DFT results

r2SCAN+rVV10 gives Ta2Ba3O3S4 (P6_3, #173) (remark: doubtful: it includes the strain energy of another functional's geometry) a formation enthalpy of -2.47 eV atom⁻¹.

r2SCAN gives RbGeO (I4/mmm, #139) (under 1 GPa) a lattice parameter a of 3.977 angstrom, a length of lattice vector c of 19.24 angstrom, a ρ_calc of 3.800 g/cc, a mean NN distance of 2.123 angstrom, a minimum first-shell distance around Ge of 1.763 angstrom and a distance from germanium to the furthest atom in its first coordination sphere of 1.763 angstrom.

r2SCAN+D3(BJ) predicts that Sb2PTe3 (Cm, #8) has a minimum first-shell distance around P of 2.532 angstrom and a distance from phosphorus to the furthest atom in its first coordination sphere of 3.099 angstrom.

PBEsol gives ScKSiSe2S2 (P2_1, #4) (using the KYSiSe2S2 cell parameters) a hole effective mass (harmonic mean over directions) of 1.387 m_0.

r2SCAN predicts that Al3InN4 (R3m, #160) has a lattice parameter a of 3.190 angstrom, a length of lattice vector c of 31.68 angstrom, a ρ_calc of 4.492 g/cc and a mean NN distance of 1.907 angstrom.

r2SCAN predicts that Fe2YbO4 (C2/m, #12) has a volume of 12.0 Å3/atom. In the lab, Fe2YbO4 (R-3m) shows a volume of 12.33 Å³/atom (diffraction).

rVV10 predicts that MoFeSe4Cl (P4/nmm, #129) has a ρ_calc of 4.260 g/cc, a mean NN distance of 2.315 angstrom, a lattice parameter a of 8.438 angstrom, a length of lattice vector c of 5.509 angstrom and an average of the 2 shortest interatomic distances from the Se site of 2.403 angstrom.

PBEsol gives NiBa3O4 (R-3c, #167) (under biaxial strain of -0.5% in the (0001) plane) a theoretical band gap of 0.57 eV.

LDA gives AlZnNi4Ti2 (P-3m1, #164) a volume of 12.4 Å3/atom.

rSCAN predicts that NiPtW6 (P4/mmm, #123) (remark: doubtful: it includes the strain energy of another functional's geometry) has a formation enthalpy of 0.13 eV atom⁻¹.

PET-MAD-S 1.6 (machine-learned potential) predicts that Ga2Nb2ZrHf (P4/nmm, #129) has a formation enthalpy of -0.47 eV atom⁻¹.

HSE12s predicts that SrCa3Ir2Ag2N2 (Fmmm) has a Debye temperature from elastic constants of 307.5 K.

PBEsol+DMFT predicts that Rh2VMn (P4/mmm, #123) (remark: not the ground state) has a theoretical band gap of 0.00 eV.

PBEsol gives TiAl3-type Pd3In (I4/mmm) (-3% uniaxial strain along [100]) a volume of 15.6 Å3/atom.

r2SCAN+rVV10 gives ReWNb2Se8 (Pmm2, #25) an average DOS within approximately ±0.4 eV of the Fermi level of 0.369 states/eV per atom, a spin polarization ratio near the Fermi energy of -23.03 %, a Voigt–Reuss–Hill shear modulus of 31.37 GPa, a VRH Young's modulus of 77.31 GPa, a largest local spin magnetic moment μ_spin of 0.461 Bohr magnetons and a Poisson's ratio from the Hill-averaged bulk and shear moduli of 0.232.

r2SCAN predicts that Hf2Si3Ge (Amm2, #38) has an average DOS within approximately ±0.2 eV of the Fermi level of 0.240 states/eV per atom.